Calculated properties

compound & space group & case & functional & remark & result & observed \\
\hline
MgB4 & Pnma & - & SCAN & - & average volume per atom 8.8 Å3/atom & volume 9.04 Å³/atom (diffraction) \\
inyoite (CaB$_{3}$O$_{3}$(OH)$_{5}$·4H$_{2}$O) & - & - & vdW-DF-cx & it relaxed far from the starting structure & average volume per atom 8.2 Å3/atom & - \\
rock-salt AgCl & Fm-3m & - & BEEF-vdW & - & K$_{0}$ 35 GPa & bulk modulus 44 GPa \\
chalcopyrite ZnSnP$_{2}$ & I$\bar{4}$2d & - & r2SCAN0 & - & computed band gap E$_{g}$ 2.65 eV & band gap 1.45 eV (298 K) \\
CrSb2 & Pnnm & - & r2SCAN0 & - & formation enthalpy -0.16 eV/atom & - \\
MnP-type NiSi & Pnma & - & HSE06+D3 & - & orientation-averaged shear modulus G 99.4 GPa; isotropic modulus of elasticity E 256 GPa; isotropic Poisson's ratio 0.286; c$_{11}$ 325 GPa; c$_{12}$ 195 GPa; c$_{13}$ 95.2 GPa & NiSi (Pnma): Young's modulus 132 GPa (average for polycrystalline thin film) \\
trigonal Mg$_{3}$Bi$_{2}$ & - & - & OFR2 & - & lattice constant a 4.623 angstrom; lattice constant c 7.328 angstrom & a = 4.675, c = 7.416 Å (α (low-temperature), La2O3 type) \\
monoclinic NaSbS$_{2}$ & - & r2SCAN-optimized structure & G₀W₀@r2SCAN & - & computed band gap E$_{g}$ 1.99 eV & band gap 1.73 eV (monoclinic, powder, 300 K, UV-Vis diffuse reflectance) \\
orthorhombic SrPbO3 & Pnma & - & revPBE & - & formation enthalpy -1.56 eV/atom & formation enthalpy -949.4 kJ/mol (powder, 298.15 K, isoperibol solution calorimetry in 6M HCl) \\
orthorhombic CsDyCdSe$_{3}$ & Cmcm & - & r2SCAN0 & - & average volume per atom 31.8 Å3/atom & volume 31.00 Å³/atom (153 K, diffraction) \\
tetragonal Sr$_{2}$CdGe$_{2}$OS$_{6}$ & P$\bar{4}$2$_{1}$m & - & vdW-DF2 & - & computed band gap E$_{g}$ 1.82 eV & band gap 3.62 eV (tetragonal) \\
orthorhombic CrC$_{6}$O$_{6}$ & Pnma & - & optB88-vdW & - & average volume per atom 14.7 Å3/atom & volume 15.90 Å³/atom (diffraction) \\
hexagonal K$_{3}$SmGa$_{3}$B$_{12}$S$_{12}$I & P6$_{3}$22 & - & r2SCAN+D4 & - & average volume per atom 20.7 Å3/atom & volume 21.05 Å³/atom (293 K, diffraction) \\
ZnO & - & - & BEEF-vdW & - & orientation-averaged shear modulus G 42.8 GPa; isotropic modulus of elasticity E 115 GPa; isotropic Poisson's ratio 0.344; c$_{11}$ 185 GPa; c$_{12}$ 100 GPa; c$_{13}$ 86.0 GPa & shear modulus 45.55 GPa (wurtzite, single crystal, 293 K, Hill average from single-crystal constants, ultrasonic pulse), Young's modulus 120 GPa (303 K), Poisson's ratio 0.36 (polycrystal, 298 K), C11 209.7 GPa (zincite, single crystal, 298 K), C12 121 GPa (wurtzite), C13 105.1 GPa (single crystal) \\
orthorhombic NiNb$_{2}$O$_{6}$ & Pbcn & - & MS2 & - & spin moment of nickel 1.62 μB & - \\
rhombohedral Bi$_{2}$Te$_{3}$ & - & - & DFT (r2SCAN) & - & lattice constant a 4.415 angstrom; lattice constant c 32.854 angstrom & a = 4.35, c = 30.3 Å (Sb2Te3 type) \\